Simulation summary

Task: estimate the r2SCAN+rVV10 result for Ba6AsS2Cl3 [C2/m].
Answer: volume 33 Å³ per atom

Q: What does r2SCAN+U give for SnCoF6 [No. 148]?
A: The volume is 13 Å³ per atom.
As measured, it has a volume of 13.65 Å³/atom (diffraction).

Q: What does r2SCAN give for Sn2InPt2RuY3 [No. 38]?
A: The volume is 21 Å³ per atom.

Q: What does r2SCAN+rVV10 give for Ba3BAsS7 [No. 62]?
A: The volume is 26 Å³ per atom.